Simulation summary

Within r²SCAN+rVV10, C34H24Cl2O6 (P-1) is found to have a mean atomic volume of 9.7 Å³/atom.
Within r²SCAN+rVV10, CsSrSbCl6 (P312) is found to have a mean atomic volume of 37.0 Å³/atom.
Ru5Ir7 (Cm) was studied in r2SCAN, where its mean atomic volume equals 13.9 Å³/atom.
Sc2RhPt9 (P4/mmm, no. 123) was studied in r2SCAN, where its mean atomic volume equals 15.5 Å³/atom.
Within r²SCAN+rVV10, Tl2UZr2Se6 (C2/m, no. 12) is found to have a mean atomic volume of 28.5 Å³/atom.
K2Sc2PaS6 (C2/m, no. 12) was studied in r²SCAN+rVV10, where its mean atomic volume equals 26.0 Å³/atom.
C15H12BrFN2O4 (P1, no. 1) was studied in r²SCAN+rVV10, where its mean atomic volume equals 10.1 Å³/atom. In experiments on it, the volume is 10.53 Å³/atom (100 K, diffraction).
Within r²SCAN+rVV10, BaAu2Te2S6 (P-1, no. 2) is found to have a mean atomic volume of 30.5 Å³/atom.
Y2RuIrGa (Imm2, no. 44) was studied in r2SCAN, where its mean atomic volume equals 20.0 Å³/atom.
Within r²SCAN+rVV10, BaYGaS4 (P2_1/m, no. 11) is found to have a mean atomic volume of 24.5 Å³/atom.
Within r2SCAN, Sc2PtCu2AuAl2 (P-4m2, no. 115) is found to have a mean atomic volume of 15.8 Å³/atom.
Within r²SCAN+rVV10, Li2Sn5Cl12 (C2/m) is found to have a mean atomic volume of 26.6 Å³/atom.
Within r²SCAN+rVV10, AuSb5 (C2/m, no. 12) is found to have a mean atomic volume of 26.7 Å³/atom.
GdErCl6 (C2, no. 5) was studied in r²SCAN+rVV10, where its mean atomic volume equals 29.9 Å³/atom.
Ta2RuB2 (P4/mnc, no. 128) was studied in r2SCAN, where its mean atomic volume equals 11.8 Å³/atom.
Cs2Hg2ThS5 (P2/c) was studied in r²SCAN+rVV10, where its mean atomic volume equals 30.5 Å³/atom.